r²SCAN+U predicts that Co1 Mo1 O6 Sr2 (space group #12) has a ΔH_f of -2.5 eV atom⁻¹. In experiments on Co1 Mo1 O6 Sr2 (I4/m), the formation enthalpy is -2423 kJ/mol (powder, 298.15 K, drop solution calorimetry).

r2SCAN gives Ge3 La2 Pt1 (space group #69) a ΔH_f of -1.1 eV atom⁻¹.

r²SCAN+rVV10 gives Ba2 Ga1 La1 Se5 (space group #36) a ΔH_f of -1.9 eV atom⁻¹.

r2SCAN gives Au6 La2 Sn1 (space group #164) a ΔH_f of -0.7 eV atom⁻¹.